First-principles data

Formula  Space group  Method  Result  observed
PaTl₂I₂Cl₄  C2/m, no. 12  r²SCAN+rVV10 shifted to the HSE06 gap  n (λ = 589 nm, E at 34° to a) 1.85; refractive index at 589 nm for light polarized along b 1.94; principal refractive index at 589 nm (axis inclined 39° to c) 2.02  -
LuCd2SbO6  R3  r²SCAN shifted to the HSE06 gap  real part of the refractive index at 589 nm with the electric field perpendicular to c 2.05; refractive index along the c axis at 589 nm 2.00  -
CH₃NH₃SnI₃  Pm, no. 6  r²SCAN shifted to the HSE06 gap + SOC  n (λ = 589 nm, E at 12° to a) 2.78; refractive index at 589 nm for light polarized along b 2.90; principal refractive index at 589 nm (axis inclined 16° to c) 2.76  -
CeTlS₂Cl  P2₁/m, no. 11  r²SCAN+rVV10 shifted to the HSE06 gap  principal refractive index at 589 nm (axis inclined 3° to c) 2.73; principal refractive index at 589 nm (axis close to the bc-plane normal) 3.06; refractive index at 589 nm for light polarized along b 3.26  -
Pb₂AgCl₅  C2/c, no. 15  r²SCAN shifted to the HSE06 gap + SOC  refractive index at 589 nm for light polarized along b 2.23; n (λ = 589 nm, E at 36° to a) 2.27; principal refractive index at 589 nm (axis inclined 29° to c) 2.31  -
NbUKO₆  Pnma, no. 62  r²SCAN shifted to the HSE06 gap  n_a(589 nm) 2.06; refractive index at 589 nm for light polarized along b 2.10; refractive index along the c axis at 589 nm 2.11  -
Pu₃Li₄SbS₈  R3̄m, no. 166  r²SCAN shifted to the HSE06 gap  real part of the refractive index at 589 nm with the electric field perpendicular to c 2.89; refractive index along the c axis at 589 nm 2.52  -
Cs2Ga2O(BO3)2  P21/c  r²SCAN shifted to the HSE06 gap  refractive index at 589 nm for light polarized along b 1.64; principal refractive index at 589 nm (axis inclined 27° to c) 1.64; n (λ = 589 nm, E at 41° to a) 1.65  -
CrMnCa₂O₆  P1̄, no. 2  r²SCAN+U shifted to the HSE06 gap  n (λ = 589 nm, E at 31° to a) 2.95; refractive index at 589 nm for light polarized at 32° to b 3.03; principal refractive index at 589 nm (axis inclined 15° to c) 3.65  -
Ba4Ga(CN2)N3  P21/c  r²SCAN shifted to the HSE06 gap  principal refractive index at 589 nm (axis inclined 27° to c) 2.40; refractive index at 589 nm for light polarized along b 2.43; n (λ = 589 nm, E at 19° to a) 2.53  -
MgBa₂Cl₆  P2₁/c, no. 14  r²SCAN+rVV10 shifted to the HSE06 gap  n (λ = 589 nm, E at 26° to a) 1.76; principal refractive index at 589 nm (axis inclined 59° to c) 1.77; refractive index at 589 nm for light polarized along b 1.77  MgBa2Cl6 (phase not stated): refractive index 1.726 (at 589 nm, greatest principal value)
C2H3N  P21/c  r²SCAN+rVV10 shifted to the HSE06 gap  n (λ = 589 nm, E at 36° to a) 1.48; refractive index at 589 nm for light polarized along b 1.62; principal refractive index at 589 nm (axis inclined 44° to c) 1.70  C2H3N (P21/c): refractive index 1.459 (film, at 670 nm, 140 K, two-laser interferometry)
La₂BaF₈  C2/m, no. 12  r²SCAN shifted to the HSE06 gap  principal refractive index at 589 nm (axis inclined 26° to c) 1.55; n (λ = 589 nm, E at 15° to a) 1.56; refractive index at 589 nm for light polarized along b 1.57  -
SrAgIO6  P312  r²SCAN shifted to the HSE06 gap  real part of the refractive index at 589 nm with the electric field perpendicular to c 2.88; refractive index along the c axis at 589 nm 2.15  -
C₃₀H₂₄CdN₄O₈  P1̄, no. 2  r²SCAN+rVV10 shifted to the HSE06 gap  principal refractive index at 589 nm (axis inclined 52° to c) 1.56; principal refractive index at 589 nm (axis inclined 51° to c) 1.94; refractive index at 589 nm for light polarized at 43° to b 2.15  -
Ca2LaAgS4  P2/m  r²SCAN shifted to the HSE06 gap  n (λ = 589 nm, E at 40° to a) 2.42; refractive index at 589 nm for light polarized along b 2.44; principal refractive index at 589 nm (axis inclined 21° to c) 2.49  -
HgRb₂TeS  P2₁/m, no. 11  r²SCAN+rVV10 shifted to the HSE06 gap  refractive index along the c axis at 589 nm 1.95; index of refraction for 589 nm light polarized perpendicular to the bc-plane 2.54; refractive index at 589 nm for light polarized along b 3.20  -
ordered Sn₀.₅Ge₀.₅Se  Pmc2₁, no. 26  r²SCAN+rVV10 shifted to the HSE06 gap  n_a(589 nm) 5.50; refractive index at 589 nm for light polarized along b 4.70; refractive index along the c axis at 589 nm 5.72  -
InAlO3  R-3  r²SCAN shifted to the HSE06 gap  real part of the refractive index at 589 nm with the electric field perpendicular to c 1.91; refractive index along the c axis at 589 nm 1.92  -
Mn₃CrP₄O₁₆  Pm, no. 6  r²SCAN+U shifted to the HSE06 gap  n (λ = 589 nm, E at 20° to a) 1.86; refractive index at 589 nm for light polarized along b 1.95; principal refractive index at 589 nm (axis inclined 21° to c) 2.01  -
CuBiBaTe₃  P2₁/m, no. 11  r²SCAN+rVV10 shifted to the HSE06 gap  n (λ = 589 nm, E at 26° to a) 3.77; refractive index at 589 nm for light polarized along b 4.12; principal refractive index at 589 nm (axis inclined 39° to c) 4.46  -
Ca₃B₂N₄  Cmce, no. 64  r²SCAN shifted to the HSE06 gap  n_a(589 nm) 2.01; refractive index at 589 nm for light polarized along b 2.03; refractive index along the c axis at 589 nm 2.05  -
LiCs₂GeBr₅  Cmc2₁, no. 36  r²SCAN+rVV10 shifted to the HSE06 gap  n_a(589 nm) 2.00; refractive index at 589 nm for light polarized along b 1.96; refractive index along the c axis at 589 nm 1.93  -
MnSnVCl6  P-31c  r²SCAN+U+rVV10 shifted to the HSE06 gap  real part of the refractive index at 589 nm with the electric field perpendicular to c 2.07; refractive index along the c axis at 589 nm 2.08  -